Simulation summary

rVV10 run on half-Heusler VCoSb, ↑↑↓↓ spin order finished: magnetization M = 0.00 Bohr magnetons per atom; vs expt.: VCoSb (C1b, F-43m): saturation moment per atom = 0.06 μB (annealed at 850 C, weak itinerant ferromagnet, static magnetization)
DFT-LDA run on CrPt5 (P4/mmm) finished: magnetization M = 0.00 Bohr magnetons per atom
HSE06 hybrid DFT run on rhombohedral Fe₃MnSi₄ (R3) finished: magnetization M = 1.12 Bohr magnetons per atom
LAK run on monoclinic LiCrS₂ (C2/m) finished: magnetization M = 0.00 Bohr magnetons per atom
HSE06 hybrid DFT run on PdPtMnTe6 (P312) finished: magnetization M = 0.37 Bohr magnetons per atom
v2-sregTM run on monoclinic LaMnOTe₂ (C2/m) finished: magnetization M = 0.81 Bohr magnetons per atom
DFT (PBEsol) run on rhombohedral La₆IrO₁₂ (R-3) finished: magnetization M = 0.16 Bohr magnetons per atom
PBE0 run on tetragonal GdBi₂O₄Cl (P4/mmm) finished: magnetization M = 0.88 Bohr magnetons per atom
DFT (PBEsol) run on orthorhombic Mn₅Co₆Ga (Cmmm) finished: magnetization M = 1.67 Bohr magnetons per atom
LDA (VWN) run on tetragonal UAu₂Si₂ (P4/nmm) (remark: not the ground state) finished: magnetization M = 0.51 Bohr magnetons per atom
LDA+U run on monoclinic CuSnO₂ (C2/m) finished: magnetization M = 0.00 Bohr magnetons per atom
PBEsol+SOC run on cubic MnFe₁₅ (Pm-3m) finished: magnetization M = 2.21 Bohr magnetons per atom
vdW-DF-C09 run on Ru2MoAl7Co (Cm) finished: magnetization M = 0.13 Bohr magnetons per atom
HSE06 hybrid DFT run on Nb3WFe2 (P4/mmm), spins ferromagnetic finished: magnetization M = 0.45 Bohr magnetons per atom
MS1 run on ScMnPt2 (P4/mmm) finished: magnetization M = 0.98 Bohr magnetons per atom
r2SCAN meta-GGA run on monoclinic ZrVSi₂O₇ (C2), magnetic moments reversed on every other (110) plane finished: magnetization M = 0.00 Bohr magnetons per atom
BLYP run on tetragonal Fe₄PtPd₂Ni₃ (P4mm) finished: magnetization M = 1.38 Bohr magnetons per atom
DFT (PBEsol) run on tetragonal Pd₄MnNi₄ (I4/mmm) finished: magnetization M = 0.80 Bohr magnetons per atom
rev-vdW-DF2 run on cubic TaCo₂ (Fd-3m) finished: magnetization M = 0.12 Bohr magnetons per atom
r2SCAN meta-GGA run on FeSbO4 (C2) finished: magnetization M = 0.00 Bohr magnetons per atom
optPBE-vdW run on rhombohedral Cu₂CrBr₆ (R3), in the unit cell of Cu₂CrCl₆ finished: magnetization M = 0.22 Bohr magnetons per atom
optB88-vdW run on Ag2CoGeSe4 (Pmn21) (remark: not the ground state) finished: magnetization M = 0.34 Bohr magnetons per atom
DFT-LDA run on orthorhombic SrPdFeAs₂ (F222), +2.4% strain along the [001] axis, no transverse cell relaxation finished: magnetization M = 0.00 Bohr magnetons per atom
r2SCAN meta-GGA run on tetragonal MgV₂O₄ (I4₁/amd) finished: magnetization M = 0.00 Bohr magnetons per atom
r2SCAN meta-GGA run on hexagonal Hf₆MnAsP (P-6), magnetic moments reversed on every other (10-10) plane (remark: doubtful) finished: magnetization M = 0.00 Bohr magnetons per atom
HSE06 hybrid DFT run on tetragonal MnCdNi₂ (I4/mmm), in the unit cell of MnCdAl₂ finished: magnetization M = 0.00 Bohr magnetons per atom
WC run on L12 CoPt₃, +1% axial strain in the [001] direction finished: magnetization M = 0.69 Bohr magnetons per atom; vs expt.: unstrained Co0.25Pt0.75 (Pm-3m): saturation moment per atom = 0.61 μB
rev-vdW-DF2+SOC run on tetragonal ZrMn₂Zn₃ (P4/mmm) (remark: not the ground state) finished: magnetization M = 0.99 Bohr magnetons per atom
HISS run on orthorhombic FeCo₃Pd (Imm2) finished: magnetization M = 1.85 Bohr magnetons per atom
optPBE-vdW run on orthorhombic YCrFeCoC (Pmmm) finished: magnetization M = 0.36 Bohr magnetons per atom
DFT (PBEsol) run on tetragonal MnNiSn₄ (P4/mmm) (remark: not the ground state) finished: magnetization M = 0.48 Bohr magnetons per atom
DFT (PBEsol) run on monoclinic Sr₃CuMoO₆ (C2/c) finished: magnetization M = 0.09 Bohr magnetons per atom